Computed values

Calculations on HfTiGe (P4/nbm) (2 + 2 superlattice) with DFT-r2SCAN yield a formation energy of -0.65 eV atom⁻¹. Calculations on ScZrLaSi (#38) ((1,1) superlattice) with PET-MAD-S 1.6 (machine-learned potential) yield a compression modulus of 61 GPa. With DFT-HSE06, we obtain for Ga3AgAsPSe2 (#25) ((3,3) superlattice) an average distance between P and its 4 nearest neighbours of 2.380 Å. With Stillinger-Weber (force field), we obtain for ordered Cd0.5Zn0.5S (#160) a V/N of 22.2 Å^3/atom. With WC, we obtain for CsRbHfF4Br2 (Cm) (1 + 1 superlattice) (remark: doubtful) a harmonic mean of the directional hole effective masses of 3.965 m0. With SCAN, we obtain for Sn4Pd (#68) a formation energy of -0.20 eV atom⁻¹. In experiments on it, the formation enthalpy is -135 kJ/mol. With PET-OMat-S (machine-learned potential), we obtain for ordered NbSe0.5S0.5 (#25) ((2,2) superlattice) a formation energy of -0.71 eV atom⁻¹. Calculations on Cd2Pb2S3Se (#160) with r2SCAN+rVV10 (remark: doubtful: it includes the strain energy of another functional's geometry) yield a formation energy of -0.72 eV atom⁻¹. Calculations on CrInFBr2 (#123) with vdW-DF2 yield a computed band-gap energy of 0.00 eV. With HISS, we obtain for Al3Cu2 (#164) a V/N of 14.6 Å^3/atom. Calculations on CoAgCu4 (Amm2) (1 + 1 superlattice) with DFT-PBEsol yield an average distance between Co and its 12 nearest neighbours of 2.577 Å. With DFT (LDA), we obtain for ordered Hf0.5Ti0.5Br3 (#162) (remark: doubtful: the k-mesh, or the interpolation on it, may be too coarse) a degree of spin polarisation around E_F of 50.61 % and a maximum spin magnetic moment on a single atom of 0.528 Bohr magnetons.